hcp Zn (space group P63/mmc)
functional: PBE+D3(BJ)
volume: 14.4 Å³/atom
expt.: volume 15.21 Å³/atom (diffraction)

ErP (erbium phosphide) (space group Fm3̄m)
functional: PBEsol
remark: not the ground state
volume: 21.4 Å³/atom

rhombohedral NdOF (space group R3̄m)
functional: PBEsol
volume: 14.3 Å³/atom
expt.: volume 14.74 Å³/atom (diffraction)

ordered Si₀.₅Ge₀.₂₅Sn₀.₂₅ (space group R3m), ε_[0001] = -1%, uniaxial
functional: PBE
volume: 24.7 Å³/atom

LuTaO₄ (lutetium tantalum oxide) (space group P4̄m2)
functional: WC
volume: 11.0 Å³/atom
expt.: LuTaO4 (P2/c): volume 11.92 Å³/atom (diffraction)

PbGe₇ (lead germanide) (space group Pmm2)
functional: PET-OMat-S (machine-learned potential)
volume: 26.2 Å³/atom

FeB-type YCu (space group Pnma)
functional: PBEsol
volume: 20.7 Å³/atom

CoVTe4 (space group Cmmm)
functional: LDA
volume: 22.9 Å³/atom

Sr2NbPbO6 (space group P4/mmm), at 12 GPa
functional: PBE
remark: doubtful
volume: 14.4 Å³/atom

tetragonal BaTiO₃ (space group P4mm), pressure: 4 GPa
functional: PBEsol
volume: 12.4 Å³/atom
expt.: BaTiO3 (P4mm) at ambient pressure: volume 12.81 Å³/atom (298 K, diffraction)

Ti4W3IrSi8 (space group Pm), +2% uniaxial strain along [010]
functional: r²SCAN
volume: 14.3 Å³/atom

intermetallic Cd₂Zn (space group P6₃/mmc), pressure: 6 GPa
functional: PET-OMat-S (machine-learned potential)
volume: 18.7 Å³/atom

BaCrSTe (space group Pmm2)
functional: PBEsol
volume: 27.8 Å³/atom

AlBN2 (space group R3m)
functional: MS2
volume: 8.2 Å³/atom

PtAu (space group Fd-3m)
functional: PET-OMAD-S (machine-learned potential)
volume: 15.9 Å³/atom

α′-CoFe
functional: SevenNet-l3i5 (machine-learned potential)
volume: 11.5 Å³/atom
expt.: volume 11.66 Å³/atom (diffraction)